First-principles data

Calculations on Ag1 Br6 Ca2 Li1 (R3, #146) (+4.5% uniaxial deformation along [11̄00]) with PBEsol+D3 yield a strain energy of 2.988 meV/atom and a σ (uniaxial, tension positive) of 0.778 GPa.

Calculations on Be5S4Te (I-4m2) with GGA-PBEsol yield a formation energy per atom of -0.9 eV atom⁻¹.

With GGA-PBEsol, we obtain for La4 O4 S1 Te1 (Cmmm, #65) a volume per atom of 20 Å³/atom.

Calculations on Ge2 Si4 Ti2 V1 (C222, #21) with MACE-MPA-0 (machine-learned potential) yield a G_Hill of 112.1 GPa, a Young's modulus (Voigt–Reuss–Hill average) of 271.6 GPa, an isotropic Poisson ratio (VRH) of 0.212, a polycrystalline P-wave velocity of 7.641 km s⁻¹, a vt (polycrystal) of 4.622 km s⁻¹ and a θD from the mean sound velocity of 627.9 K.

Calculations on Hf3 Sn2 Ti1 (Fmm2, #42) with PBEsol+DMFT yield a largest long-lived d-shell local moment in the paramagnetic state of 0.117 Bohr magnetons, a max. instantaneous d moment of 1.652 Bohr magnetons and a mass enhancement m*/m of 1.076.

Calculations on La2S3 (C2/m) with r²SCAN yield an incompressibility of 41 GPa.

With RPA@r²SCAN, we obtain for Pt2NiAl (P4/mmm) a formation energy per atom of -0.7 eV atom⁻¹.

Calculations on Ag1 Nd1 Ni4 (F4̄3m, #216) with PBEsol+DMFT yield a largest long-lived d-shell local moment in the paramagnetic state of 0.169 Bohr magnetons, a max. instantaneous d moment of 1.015 Bohr magnetons and a mass enhancement m*/m of 1.714.

Calculations on Al2 Co3 W1 (P4/mmm, #123) ((001) in-plane biaxial strain of -0.75%) with r²SCAN (remark: without LO-TO splitting) yield a maximum zone-center phonon frequency (no LO-TO splitting) of 408 cm^-1.

With MACE-MPA-0 (machine-learned potential), we obtain for Y3NiIn2Al3 (P-62m) an incompressibility of 75 GPa.

With TM, we obtain for Al1 Ni2 Si1 (Fm3̄m, #225) (lattice parameters set to Ru₂AlSi values) a total magnetic moment per atom of 0.0 μB/atom.

With LDA, we obtain for B1 O4 Ta1 (F4̄3m, #216) an incompressibility of 144 GPa.

With GGA-PBEsol, we obtain for N1 Ni1 Si1 Y1 (P4/nmm, #129) an electronic density of states near the Fermi level (within about 0.2 eV) of 0.367 states/eV per atom, a G_Hill of 80.65 GPa, a Young's modulus (Voigt–Reuss–Hill average) of 207.8 GPa, a C11 of 212.9 GPa, a C12 of 127.3 GPa and a C13 of 120.2 GPa.

Calculations on Ba5 S4 Se1 (C2/m, #12) with PET-OMat-S (machine-learned potential) yield an incompressibility of 40 GPa.

Calculations on B7 N1 P6 (R3, #146) with HSE yield a calculated direct gap Eg,dir of 3.354 eV.

With HSE, we obtain for YPd2AgGa2 (P-3m1) a calculated band gap of 0.0 eV.

Calculations on Mn (manganese) (Pm3̄n, #223) with PBEsol+SOC yield an electronic density of states near the Fermi level (within about 0.4 eV) of 1.665 states/eV per atom.

With SevenNet-0 (machine-learned potential), we obtain for NiZrF6 (R-3m) (on the lattice of PdZrF6) (remark: doubtful: it relaxed to a cell whose proportions differ from the given one's by over 8%; without LO-TO splitting) a maximum zone-center phonon frequency (no LO-TO splitting) of 651 cm^-1.

With SCAN, we obtain for Al1 Y1 Zn2 (R3̄m, #166) an electronic density of states near the Fermi level (within about 0.2 eV) of 0.455 states/eV per atom and an avg. Fermi velocity vF of 6.877 10⁵ m/s.

Calculations on Al1 In1 S4 Zn1 (I4̄, #82) with PET-OMAD-S (machine-learned potential) yield a formation energy per atom of -0.8 eV atom⁻¹.

Calculations on Ca1 S4 Sb2 (R3̄m, #166) with r²SCAN+D3(BJ) yield a volume per atom of 24 Å³/atom.

Calculations on trirutile magnesium tantalate ((001) in-plane biaxial strain of +3%) with HSE yield a calculated direct gap Eg,dir of 4.302 eV. When unstrained MgTa2O6 (P42/mnm) is measured, the band gap is 4.28 eV (absorption edge in optical transmission).

Calculations on wolframite-type InVO4 (P2/c) (-1.5% biaxial strain in the (001) plane) with r²SCAN yield a longest In–neighbour distance in the first coordination sphere of 2.259 Å and an εzz (z normal to the (001) plane) of 1.279 %.

With LAK, we obtain for AlIn3S2Se4 (Cm) (remark: doubtful: it includes the strain energy of another functional's geometry) a formation energy per atom of -0.8 eV atom⁻¹.